DFT results

1. HfZrCN [R3m]: DFT-PBEsol a-axis lattice constant 3.241 Å, c 15.89 Å, density ρ 10.20 g/cm^3, average distance from each atom to its closest neighbor 2.281 Å, shortest Zr–neighbor distance in the first coordination shell 2.299 Å, longest Zr–X distance (X = first-shell neighbor) 2.318 Å
2. Sc2AlN3 [C2/c]: DFT-PBEsol a-axis lattice constant 5.304 Å, lattice parameter b 9.269 Å, c 5.313 Å, density ρ 4.271 g/cm^3, average distance from each atom to its closest neighbor 2.126 Å, β angle of the conventional unit cell 108.9 degrees
3. Ca2TiCrO6 [P4/mmm], at 12 GPa: DFT-PBE a-axis lattice constant 3.755 Å, c 7.536 Å, density ρ 4.314 g/cm^3, average distance from each atom to its closest neighbor 2.024 Å, shortest Cr–neighbor distance in the first coordination shell 1.856 Å, longest Cr–X distance (X = first-shell neighbor) 1.877 Å
4. ZrSi2O6 [C222], under uniaxial strain of -2% in the [100] direction: DFT-PBE a-axis lattice constant 5.107 Å, lattice parameter b 10.01 Å, c 6.105 Å, density ρ 2.591 g/cm^3, average distance from each atom to its closest neighbor 1.664 Å, shortest O–neighbor distance in the first coordination shell 1.622 Å
5. D022 VNi3: DFT-PBE a-axis lattice constant 3.529 Å, c 7.215 Å, density ρ 8.393 g/cm^3, average distance from each atom to its closest neighbor 2.495 Å; vs measured: a = 3.55 Å (TiAl3 type (DO22))
6. InGaPAs [Cm], +3% biaxial strain in the (001) plane: DFT-PBE a-axis lattice constant 14.14 Å, lattice parameter b 4.250 Å, c 7.043 Å, density ρ 4.649 g/cm^3, average distance from each atom to its closest neighbor 2.498 Å, shortest In–neighbor distance in the first coordination shell 2.592 Å
7. Co3Fe2O6 [Pnnm]: PBE+U a-axis lattice constant 5.123 Å, lattice parameter b 5.790 Å, c 8.735 Å
8. Y2Pt2BiSb [R3m]: DFT-PBE a-axis lattice constant 4.723 Å, c 23.15 Å, density ρ 10.01 g/cm^3, average distance from each atom to its closest neighbor 2.858 Å
9. Y3In2Al2GaN8 [Cm]: DFT-PBEsol a-axis lattice constant 21.09 Å, lattice parameter b 3.214 Å, c 5.655 Å, density ρ 6.381 g/cm^3, average distance from each atom to its closest neighbor 2.174 Å, β angle of the conventional unit cell 96.26 degrees
10. WCrO4 [Immm]: DFT-PBE a-axis lattice constant 5.785 Å, lattice parameter b 6.553 Å, c 6.794 Å, density ρ 7.734 g/cm^3, average distance from each atom to its closest neighbor 1.950 Å, shortest O–neighbor distance in the first coordination shell 1.919 Å
11. Cu4SnSiO8 [P2/m]: DFT-PBE a-axis lattice constant 5.180 Å, lattice parameter b 2.934 Å, c 9.902 Å, density ρ 5.869 g/cm^3, average distance from each atom to its closest neighbor 1.909 Å, β angle of the conventional unit cell 95.92 degrees
12. CrMoCN [P3m1], (0001) plane strained biaxially by +2%: DFT-PBEsol a-axis lattice constant 3.033 Å, c 5.567 Å, density ρ 6.515 g/cm^3, average distance from each atom to its closest neighbor 1.870 Å, shortest Cr–neighbor distance in the first coordination shell 1.813 Å, longest Cr–X distance (X = first-shell neighbor) 1.892 Å
13. TaWC2 [P3m1], under uniaxial strain of -1.2% in the [1-100] direction: DFT-PBE a-axis lattice constant 3.282 Å, c 5.745 Å, density ρ 11.97 g/cm^3, average distance from each atom to its closest neighbor 2.039 Å, shortest C–neighbor distance in the first coordination shell 2.007 Å, longest C–X distance (X = first-shell neighbor) 2.088 Å
14. IrCuAl2 [P4/mmm]: DFT-PBE a-axis lattice constant 2.997 Å, c 6.031 Å, density ρ 9.496 g/cm^3, average distance from each atom to its closest neighbor 2.595 Å, shortest Ir–neighbor distance in the first coordination shell 2.612 Å, longest Ir–X distance (X = first-shell neighbor) 2.612 Å
15. Al3B3N4P2 [Cm]: DFT (LDA) a-axis lattice constant 13.13 Å, lattice parameter b 2.800 Å, c 8.608 Å, density ρ 2.718 g/cm^3, average distance from each atom to its closest neighbor 1.640 Å, β angle of the conventional unit cell 116.8 degrees
16. CuTaS3 [Pnma], -1.5% uniaxial strain along [001]: DFT-PBEsol a-axis lattice constant 9.447 Å, lattice parameter b 3.471 Å, c 11.51 Å, density ρ 5.993 g/cm^3, average distance from each atom to its closest neighbor 2.264 Å, shortest S–neighbor distance in the first coordination shell 2.248 Å; vs measured: CuTaS3 (Pnma): a = 9.49, b = 3.53, c = 11.82 Å (diffraction, on the paper's own axes)
17. cubic ZrO2 [Fm-3m], at 2 GPa: DFT-PBE a-axis lattice constant 5.102 Å, density ρ 6.164 g/cm^3, average distance from each atom to its closest neighbor 2.209 Å, shortest Zr–neighbor distance in the first coordination shell 2.209 Å, longest Zr–X distance (X = first-shell neighbor) 2.209 Å, (V − V0)/V0 -0.828 %; vs measured: ZrO2 (cubic fluorite, Fm-3m) at ambient pressure: density = 6.09 g/cm³; ZrO2 (fluorite, Fm-3m) at ambient pressure: a = 5.07 Å
18. zinc-blende GaAs [F-43m]: DFT-PBE a-axis lattice constant 5.768 Å, density ρ 5.007 g/cm^3, average distance from each atom to its closest neighbor 2.498 Å, shortest As–neighbor distance in the first coordination shell 2.498 Å, longest As–X distance (X = first-shell neighbor) 2.498 Å; vs measured: a = 5.653 Å (cubic zinc blende, XRD peak at bulk reference position), density = 5.32 g/cm³ (zincblende, 300 K)
19. Nb2SiC [P4/mmm], (001) plane strained biaxially by +2%: DFT-PBE a-axis lattice constant 3.489 Å, c 4.814 Å, density ρ 6.402 g/cm^3, average distance from each atom to its closest neighbor 2.407 Å, shortest Nb–neighbor distance in the first coordination shell 2.407 Å, longest Nb–X distance (X = first-shell neighbor) 2.467 Å
20. FeCo3PdNi3 [P-4m2]: DFT-PBEsol a-axis lattice constant 3.543 Å, c 7.039 Å, density ρ 9.680 g/cm^3, average distance from each atom to its closest neighbor 2.462 Å, shortest Co–neighbor distance in the first coordination shell 2.443 Å, longest Co–X distance (X = first-shell neighbor) 2.552 Å
21. Pb4SSe3 [Pmm2], Pmm2 starting configuration: r2SCAN+rVV10 a-axis lattice constant 4.309 Å, lattice parameter b 12.22 Å, c 4.318 Å, density ρ 8.015 g/cm^3, average distance from each atom to its closest neighbor 3.002 Å, d_min(Pb–any atom) 2.946 Å
22. Hf3SnO8 [Amm2]: DFT (LDA) a-axis lattice constant 3.516 Å, lattice parameter b 7.103 Å, c 10.30 Å, density ρ 10.10 g/cm^3, average distance from each atom to its closest neighbor 2.032 Å, shortest Sn–neighbor distance in the first coordination shell 2.030 Å
23. TiTaSiGe [Pmmm], under uniaxial strain of -2% in the [100] direction: DFT-PBE a-axis lattice constant 3.543 Å, lattice parameter b 4.673 Å, c 7.673 Å, density ρ 8.615 g/cm^3, average distance from each atom to its closest neighbor 2.596 Å, shortest Ge–neighbor distance in the first coordination shell 2.579 Å
24. NaAgO [Pnma], at 8 GPa: DFT-r2SCAN a-axis lattice constant 6.560 Å, lattice parameter b 3.054 Å, c 7.654 Å, density ρ 6.361 g/cm^3, average distance from each atom to its closest neighbor 2.221 Å